Simulation summary

Compound; Space group; Case; Method; Remark; Result; observed
Zr4Bi3; I-43d; Cd dopant on a Bi site, 1 out of 12; r²SCAN; -; substitution energy 0.89 eV; -
MgMoN2; P63/mmc; -; MS1; doubtful: it includes the strain energy of another functional's geometry; formation energy -0.90 eV per atom; -
AgCu2; Cm; Zn dopant on a Cu site (site 3 of 6), 1 out of 24; GGA-PBEsol; -; density of states within about 0.4 eV of the Fermi level 0.295 states/eV per atom; -
Na2GeO3; Cm; neutral native O interstitial, 36-atom supercell, referenced to the pure elements; r²SCAN; -; formation energy 1.44 eV; -
NbMoCr4; F-43m; neutral Mo on the Cr site, 24-atom supercell; r²SCAN; -; density of states within about 0.4 eV of the Fermi level 1.174 states/eV per atom; -
CoTeO3; Pnma; (100) surface, 12.0 Å film; PBEsol+DMFT; not the ground state; "largest lasting moment of a d shell in the paramagnet 2.891 μB; largest instantaneous moment of a d shell 2.913 μB"; -
HfNbTi3C5; R3m; Ta dopant on a Ti site (site 3 of 3), 1 out of 12; r2SCAN+SOC; -; density of states within about 0.4 eV of the Fermi level 0.224 states/eV per atom; -
Y3O4Cl; Cmcm; N dopant on an O site (site 1 of 3), 1 out of 16; HSE; -; substitution energy 5.70 eV; -
ordered Hg0.5Zn0.5Se(100) slab; Pna21; film 7.2 angstroms in thickness; HSE; -; electron affinity 4.18 eV; -
ZrNi5B2(100) slab; Immm; film 8.4 angstroms in thickness; HISS; -; calculated band gap 0.00 eV; -
La6Sn3O2(101) slab; I4/mmm; film 9.5 angstroms in thickness; r2SCAN+D3(BJ); -; density of states within about 0.2 eV of the Fermi level 0.792 states/eV per atom; -
In6PAs5; Cm; -; GFN1-xTB (tight binding); -; "shear modulus (Hill average) 13.35 GPa; Young's modulus (Hill average) 37.05 GPa; highest zone-centre vibration of the computed cell 323.1 cm⁻¹; Poisson's ratio (Hill average) 0.388; Vickers hardness (empirical estimate) 2.016 GPa; longitudinal speed of sound in a polycrystal 3.658 km/s"; -
FrNa2SbS4(100) slab; I-42m; film 7.3 angstroms in thickness; HISS; -; calculated band gap 3.89 eV; -
ScRhAs; P-62m; -; MS0; doubtful: it includes the strain energy of another functional's geometry; formation energy -1.20 eV per atom; -
ZnO(11-20) slab; R3m; film 4.8 angstroms in thickness; GGA-PBEsol; -; calculated band gap 1.61 eV; bulk ZnO (wurtzite, P63mc): band gap 3.44 eV (single crystal, 10 K, photoluminescence)
PdAg4Sn(100) slab; C2/m; film 8.6 angstroms in thickness; GGA-PBEsol; -; density of states within about 0.2 eV of the Fermi level 0.239 states/eV per atom; -